DFT (PBE) run on ordered W0.5Mo0.5O2 (P2/c) finished: average volume per atom = 11 Å^3/atom
SevenNet-0 (machine-learned potential) run on titanium nitride TiN, under uniaxial strain of -2.4% in the [111] direction finished: average volume per atom = 10 Å^3/atom [measured: unstrained TiN (Fm-3m): volume = 9.49 Å³/atom (diffraction)]
vdW-DF2 run on γ-InSe (R3m), at a pressure of 1.5 GPa finished: average volume per atom = 32 Å^3/atom
PET-OMAD-S (machine-learned potential) run on yttrium scandium indium nitride YSc2InN4 (I4/mmm) finished: average volume per atom = 12 Å^3/atom